compound & space group & case & theory & remark & result & measured \\
\hline
Cu3PS4 & Pmn21 & - & r2SCAN+D3 & - & atomic volume 17 Å3/atom & volume 17.52 Å³/atom (diffraction) \\
Ca2LuVO6 & P21/c & - & DFT-r2SCAN & - & calculated band gap E_g 1.9 eV & - \\
monoclinic Cu7Mn2O8 (copper manganese oxide) & C2/m & - & DFT-r2SCAN & - & net spin moment 0.3 μB/atom & - \\
tetragonal CsAuCl2 (cesium gold chloride) & I4/mcm & - & DFT-r2SCAN & - & density 4.81 g/cm^3; energy above the convex hull of competing phases 17 meV/atom; cohesive energy E_c 3.02 eV per atom & - \\
Na3AlS3 & C2 & - & r2SCAN+rVV10 & - & net spin moment 0.0 μB/atom & - \\
cubic Mn-Co compound MnCo3 & Fm-3m & - & DFT-r2SCAN & - & calculated band gap E_g 0.0 eV & - \\
rhombohedral NaGeCl3 & R3c & - & DFT-HSE06 & - & calculated minimum vertical gap between the valence and conduction bands 3.31 eV & - \\
monoclinic LiNiO2 (lithium nickel oxide) & C2/m & - & r2SCAN+rVV10 & the magnetic order is undecided & net spin moment 0.2 μB/atom & - \\
orthorhombic Ni2Si (nickel silicide) & Pnma & - & DFT-r2SCAN & - & shear elastic modulus 71.7 GPa; E-modulus 194 GPa & Young's modulus 160.88 GPa \\
cubic CrAsSe & P213 & - & DFT-PBE & - & atomic volume 19 Å3/atom & - \\
KGeBr3 & P213 & - & DFT-r2SCAN & - & density 3.08 g/cm^3; energy above the convex hull of competing phases 19 meV/atom; cohesive energy E_c 2.90 eV per atom & - \\
Mg2TiO3(TeO3) & P-3 & compare: mixture & DFT (LDA) & - & volume in the local-density approximation 11.94 Å3/atom; E_form calculated within the LDA -2.639 eV per atom & - \\
CsRbCrO4 & P3m1 & - & DFT-r2SCAN & - & first-stage gravimetric O2 release capacity 2.0 % & - \\
cubic LiYTe2 (lithium yttrium telluride) & Fm-3m & - & DFT-PBE & - & E_form -1.0 eV per atom & - \\
orthorhombic Cr2TiSnO8 (chromium titanium tin oxide) & Imm2 & - & r2SCAN+U & - & E_form -2.3 eV per atom & - \\
CsAlTeS & C2 & - & HSEsol & - & calculated minimum vertical gap between the valence and conduction bands 3.53 eV; density 3.65 g/cm^3; energy above the convex hull of competing phases 24 meV/atom & - \\
monoclinic Na3NiO3 (sodium nickel oxide) & C2/m & - & DFT-r2SCAN & - & net spin moment 0.0 μB/atom & - \\
tetragonal TlPb2CmTe4 & I4/mmm & compare: mixture & RPBE against the same mixture & - & RPBE formation energy with respect to the mixture of competing phases 52 meV/atom & - \\
trigonal Ba2Sr2Ru2O9 (barium strontium ruthenium oxide) & P321 & - & DFT-r2SCAN & - & largest atom-resolved magnetic moment 1.43 μB; spontaneous magnetization 0.00 T; energy of the lowest non-ferromagnetic order relative to the ferromagnetic state -97 meV per magnetic atom & - \\
Ba4CoRe2O12 & R-3m & - & DFT-r2SCAN & the magnetic order is undecided & net spin moment 0.2 μB/atom & saturation moment per atom 0.08421 μB (powder, 1.8 K, SQUID saturation magnetization) \\
monoclinic CsTlY2S4 (cesium thallium yttrium sulfide) & P2/m & - & HSEsol & - & calculated minimum vertical gap between the valence and conduction bands 2.99 eV; density 4.99 g/cm^3; energy above the convex hull of competing phases 11 meV/atom & - \\
monoclinic Sr2MnWO6 (strontium manganese tungsten oxide) & P21/c & - & DFT-r2SCAN & - & E_form -2.8 eV per atom & - \\
monoclinic ordered K0.5Na0.5AsTeO6 & P2 & - & r2SCAN+rVV10 & - & net spin moment 0.0 μB/atom & - \\
tetragonal Na2O (sodium oxide) & I4/mmm & - & DFT-r2SCAN & - & density 2.48 g/cm^3; energy above the convex hull of competing phases 47 meV/atom; cohesive energy E_c 2.97 eV per atom & Na2O (Fm-3m): density 2.395 g/cm³, cohesive energy 3.03 eV per atom (heats of formation) \\
cubic Hf-Fe-Ni compound Hf2FeNi & Fm-3m & - & DFT-r2SCAN & - & density 12.34 g/cm^3; energy above the convex hull of competing phases 97 meV/atom; cohesive energy E_c 5.76 eV per atom; density of states at the Fermi level 0.89 per eV per atom & - \\
α-CsCl & Pm-3m & - & PBEsol, quasi-harmonic to first order & - & α_L (directional mean, 300 K, PBEsol) 52.0 ppm/°C; Grüneisen γ (PBEsol, 300 K) 2.31; (∂P/∂T)_V at room temperature from PBEsol 2.78 MPa/K & linear thermal expansion coefficient 50 10⁻⁶/K (298 K), Grüneisen parameter 1.97 (expansion) \\
tetragonal Dy2AlGe2 (dysprosium aluminum germanide) & P4/mbm & - & DFT-PBE & - & atomic volume 21 Å3/atom & volume 21.14 Å³/atom (295 K, diffraction) \\
trigonal Li3MoCl6 (lithium molybdenum chloride) & P31m & - & r2SCAN+U+rVV10 & - & E_form -1.7 eV per atom & - \\
monoclinic NiI2Br2 & C2/m & - & r2SCAN+rVV10 & - & atomic volume 29 Å3/atom & - \\
tetragonal Rb2MnPtF6 (rubidium manganese platinum fluoride) & I4/mmm & - & DFT-r2SCAN & - & atomic volume 17 Å3/atom & - \\
TlOH & R-3m & - & rev-vdW-DF2 & - & density 7.26 g/cm^3 & TlOH (phase not stated): density 7.44 g/cm³ (298 K) \\
rhombohedral Cd2P2Se6 & R-3 & - & DFT-r2SCAN & - & atomic volume 26 Å3/atom & - \\